First-principles data

When thortveitite (Sc₂Si₂O₇) in C2/m is calculated with DFT-PBE, the calculated band gap is 4.33 eV.
We ran DFT (LDA) on Ga₂CdO₄ spinel and found that its calculated band gap is 1.73 eV. Experiment gives Ga2CdO4 (Fd-3m) a band gap of 3.5 eV (powder, diffuse reflectance).
When GaAgSeS in I2₁2₁2₁ ((001) in-plane biaxial strain of -2%) is calculated with PBE0@PBE, the calculated band gap is 2.53 eV. Measurements on GaAgSeS (alloy, I-42d) find a band gap of 2.33 eV (nanostructure, UV-vis absorption edge extrapolation).
When TaVN2 in P-6m2 (at 12 GPa) is calculated with DFT-PBEsol, the calculated band gap is 0.00 eV.